DFT results

Task: estimate the rSCAN result for Ni2AuCd (P4/mmm).
Answer: calculated bandgap 0.00 eV

Task: estimate the r2SCAN result for PdCu3 (P63/mmc).
Answer: phonon contribution to the basal-plane electrical resistivity at 300 K 3.035 μΩ·cm, phonon-limited resistivity along the c axis at 300 K 2.854 μΩ·cm, electron-phonon coupling constant λ 0.124 and electronic MFP λ_e (T = 300 K) 31.10 nm

Q: What does vdW-DF2 give for TaTiSiC3 (P3m1)?
A: The formation energy from the elements is -0.19 eV/atom.

Q: What does PBEsol give for ScRh2Ni (P4/mmm)?
A: The ρ × λ (directional average) is 6.801 10⁻¹⁶ Ω m², the (ρλ)_ab is 6.410 10⁻¹⁶ Ω m², the c-axis resistivity–mean free path product is 7.746 10⁻¹⁶ Ω m², the VRH Poisson's ratio is 0.304, the longitudinal sound velocity v_l (polycrystalline) is 5.800 km s⁻¹ and the transverse elastic wave velocity in the polycrystal is 3.079 km s⁻¹.

Task: estimate the PBEsol result for Y2Au3Si (R-3m).
Answer: formation energy from the elements -0.64 eV/atom

Task: estimate the LDA result for ordered CaZn1.5Cd0.5GaAl (C2).
Answer: calculated bandgap 0.00 eV

Q: What does r2SCAN give for Cd6ZrO8 (Fm-3m)?
A: The formation energy from the elements is -1.68 eV/atom.

Q: What does SOGGA give for stannite copper zinc germanium selenide (I-42m)?
A: The frequency of the lowest Γ-point optical mode (negative values denote imaginary frequencies) is 57.74 cm^-1.

Q: What does r2SCAN give for ordered Hg0.5Zn0.5Se (Pmc21)?
A: The electron effective mass is 0.05 m₀.

Task: estimate the r2SCAN+D3(BJ) result for Li2RaSnSe4 (I-42m).
Answer: electron effective mass 0.48 m₀

Q: What does r2SCAN give for La2CoRhSi6 (Amm2)?
A: The calculated density is 5.813 g/cm³, the average nearest-neighbour interatomic distance is 2.459 angstrom, the a-axis length is 5.971 angstrom, the unit-cell edge length b is 5.967 angstrom, the c lattice constant is 9.751 angstrom and the mean nearest-neighbour (NN) distance of cobalt for a coordination number of 5 is 2.275 angstrom.

Q: What does PBEsol give for PbSc2RuO6 (R3) (remark: without LO-TO splitting)?
A: The ω_max(Γ) is 618 cm^-1.

Task: estimate the PBEsol+U result for SrCuInSe3 (P21/m).
Answer: calculated lowest direct bandgap 0.374 eV

Task: estimate the PBEsol result for NaRhSe2 (P-3m1).
Answer: elastic Debye temperature θ_D 277.9 K

Task: estimate the TASK result for GaB2NP2 (P3m1).
Answer: m_h* (harmonic average over directions) 0.331 m₀

Q: What does LDA+SOC give for Ni2AgIn (P4/mmm)?
A: The near-Fermi-level density of states (DOS, window half-width ≈ 0.2 eV) is 0.321 states/eV per atom.

Q: What does MACE-MPA-0 (machine-learned potential) give for Sr2LaTaO6 (R-3)?
A: The frequency of the lowest Γ-point optical mode (negative values denote imaginary frequencies) is 72.59 cm^-1.

Q: What does PET-OMAD-S (machine-learned potential) give for BeRu3Ti4 (Im-3m)?
A: The compression modulus is 182 GPa.

Q: What does rVV10 give for CoNi3Cu2Sn2 (Fmmm) (remark: doubtful: it includes the strain energy of another functional's geometry)?
A: The formation energy from the elements is 0.00 eV/atom.

Q: What does HSE06+BSE give for cesium hexachloroantimonate (R-3) ((0001) plane strained biaxially by +2.4%)?
A: The lowest direct exciton binding energy is 2.152 eV and the E_opt (first bright exciton) is 1.895 eV.

Q: What does PET-OMat-S (machine-learned potential) give for ordered Mg0.5Zn0.5O (P-4m2) ((001) plane strained biaxially by -2%)?
A: The cell volume per atom is 12.2 Å³ per atom.

Q: What does SevenNet-0+D3(BJ) (machine-learned potential) give for copper diselenite (C2/c) (remark: not the ground state)?
A: The cell volume per atom is 13.5 Å³ per atom.
As measured, it has a volume of 13.97 Å³/atom (292 K, diffraction).

Q: What does r2SCAN+D3(BJ) give for ordered Cs0.5Rb0.5LaO2 (P-6m2)?
A: The electron effective mass is 0.64 m₀.

Task: estimate the vdW-DF-C09 result for rutile germanium dioxide (P42/mnm) (under +1.5% shear between [001] and [110]) (remark: without LO-TO splitting).
Answer: ω_max(Γ) 808 cm^-1
Experiment gives unstrained GeO2 (rutile-type, P42/mnm) a highest zone-centre phonon of 873 cm⁻¹ (300 K, micro-Raman spectroscopy).

Q: What does r2SCAN+rVV10 give for WMn2Ga (Fm-3m)?
A: The near-Fermi-level density of states (DOS, window half-width ≈ 0.2 eV) is 0.397 states/eV per atom, the average band velocity magnitude at E_F is 3.865 10⁵ m/s, the spin polarisation near the Fermi level is -8.14 % and the maximum local spin moment is 3.278 Bohr magnetons.

Task: estimate the r2SCAN result for TaNiSi (F-43m) (-1% biaxial strain in the (001) plane) (remark: without LO-TO splitting).
Answer: ω_max(Γ) 318 cm^-1

Q: What does PET-OMat-S (machine-learned potential) give for B19 TiPt ([001] axis strained uniaxially by +1.5%)?
A: The frequency of the lowest Γ-point optical mode (negative values denote imaginary frequencies) is 61.27 cm^-1.

Q: What does PBEsol give for In3Ga2AlAs6 (P-4m2)?
A: The compression modulus is 61 GPa.

Task: estimate the RS-DDH result for Cu2SnCl6 (R3).
Answer: calculated lowest direct bandgap 2.634 eV

Task: estimate the MACE-MPA-0 (machine-learned potential) result for CdSc2ZrO (P4/mmm).
Answer: frequency of the lowest Γ-point optical mode (negative values denote imaginary frequencies) 128.5 cm^-1

Q: What does HSE06 give for CaScCu2Pb2 (P-3m1)?
A: The formation energy from the elements is -0.40 eV/atom.

Q: What does HSEsol give for Al4Sb3As (R-3m)?
A: The frequency of the lowest Γ-point optical mode (negative values denote imaginary frequencies) is 48.94 cm^-1.